Formula  Space group  Case  Functional  Result  experiment
intermetallic CoNiAl4  P4/nmm, tetragonal  -  GGA-PBE  volumetric mass density 4.110 g/cm3; mean NN distance 2.452 Å; unit-cell parameter a 4.014 Å; unit cell dimension c 11.31 Å; first-shell ⟨d⟩ at the Al site 2.618 Å  -
Ca  Im-3m  -  GGA-PBE  volumetric mass density 1.577 g/cm3; mean NN distance 3.799 Å; unit-cell parameter a 4.386 Å; average distance from the Ca site to its 8 nearest neighbors 3.799 Å  density 1.52 g/cm³ (bcc, 753 K), a = 4.48 Å (β, bcc, above 443 C)
SnPbO2 (tin lead oxide)  P4/nmm, tetragonal  -  rev-vdW-DF2  volumetric mass density 7.697 g/cm3; mean NN distance 2.279 Å; unit-cell parameter a 3.928 Å; unit cell dimension c 10.01 Å; average distance from the Pb site to its 4 nearest neighbors 2.321 Å  -
Mg2HfSnO6 (magnesium hafnium tin oxide)  I4/m, tetragonal  -  GGA-PBE  volumetric mass density 5.963 g/cm3; mean NN distance 2.095 Å; unit-cell parameter a 5.583 Å; unit cell dimension c 7.895 Å; average distance from the Mg site to its 8 nearest neighbors 2.571 Å  -
Ti5SiN8  F-43m, cubic  +1% biaxial strain in the (001) plane  r²SCAN  volumetric mass density 4.278 g/cm3; mean NN distance 1.912 Å; minimum first-shell distance around Ti 1.931 Å; longest center-to-vertex distance in the Ti coordination polyhedron 2.113 Å; strain perpendicular to the (001) plane -0.913 %  -
zirconium silicate (ZrSiO4)  F-43m, cubic  -  GGA-PBE  volumetric mass density 2.135 g/cm3; mean NN distance 1.695 Å; unit-cell parameter a 8.293 Å; average distance from the Zr site to its 4 nearest neighbors 1.947 Å  ZrSiO4 (zircon, I41/amd): density 4.69 g/cm³ (high type)
NaLiSO  P3m1, trigonal  -  GGA-PBE  volumetric mass density 1.892 g/cm3; mean NN distance 2.034 Å; unit-cell parameter a 4.050 Å; unit cell dimension c 9.637 Å; first-shell ⟨d⟩ at the Na site 2.716 Å  -
CeAg2Ge2 (cerium silver germanide)  I4/mmm, tetragonal  -  GGA-PBEsol  volumetric mass density 8.498 g/cm3; mean NN distance 2.656 Å; unit-cell parameter a 4.239 Å; unit cell dimension c 10.90 Å; average distance from the Ag site to its 4 nearest neighbors 2.605 Å  a = 4.301, c = 10.973 Å (tetragonal ThCr2Si2-type, 300 K, powder XRD)
CdZn3Se2Te2  P-4m2, tetragonal  -  GGA-PBE  volumetric mass density 5.351 g/cm3; mean NN distance 2.598 Å; unit-cell parameter a 4.290 Å; unit cell dimension c 12.17 Å; average distance from the Se site to its 4 nearest neighbors 2.534 Å  -
Li3Cd  Fm-3m  -  GGA-PBEsol  volumetric mass density 3.102 g/cm3; mean NN distance 2.851 Å; unit-cell parameter a 6.583 Å; average distance from the Cd site to its 8 nearest neighbors 2.851 Å  -
intermetallic Sc2Ag2Sn  P4/mbm, tetragonal  -  GGA-PBE  volumetric mass density 6.699 g/cm3; mean NN distance 2.846 Å; unit-cell parameter a 7.632 Å; unit cell dimension c 3.612 Å; average distance from the Ag site to its 9 nearest neighbors 2.900 Å  -
Y3InN4 (yttrium indium nitride)  R-3m, rhombohedral  -  r²SCAN  volumetric mass density 6.425 g/cm3; mean NN distance 2.411 Å; unit-cell parameter a 3.443 Å; unit cell dimension c 33.05 Å; average distance from the In site to its 6 nearest neighbors 2.389 Å  -
rubidium hexabromoantimonate(IV) (Rb2SbBr6)  Fm-3m, cubic  -2% biaxial strain in the (001) plane  GGA-PBEsol  volumetric mass density 4.368 g/cm3; mean NN distance 2.896 Å; minimum first-shell distance around Sb 2.667 Å; longest center-to-vertex distance in the Sb coordination polyhedron 2.687 Å; strain perpendicular to the (001) plane 2.190 %  -
ordered Na1.5Li1.5P  P3m1, trigonal  -  GGA-PBE  volumetric mass density 1.617 g/cm3; mean NN distance 2.688 Å; unit-cell parameter a 4.675 Å; unit cell dimension c 8.234 Å; average distance from the P site to its 11 nearest neighbors 2.892 Å  -
MgBa2Ca2Pd3O8  P4/mmm, tetragonal  -  GGA-PBEsol  volumetric mass density 5.504 g/cm3; mean NN distance 2.129 Å; unit-cell parameter a 3.954 Å; unit cell dimension c 15.95 Å; average distance from the Mg site to its 2 nearest neighbors 1.845 Å  -
TaSi2C3  Cm, monoclinic  -  GGA-PBEsol  volumetric mass density 6.233 g/cm3; mean NN distance 1.798 Å; unit-cell parameter a 19.49 Å; b 2.618 Å; unit cell dimension c 5.981 Å; β (conventional cell) 107.5 degrees  -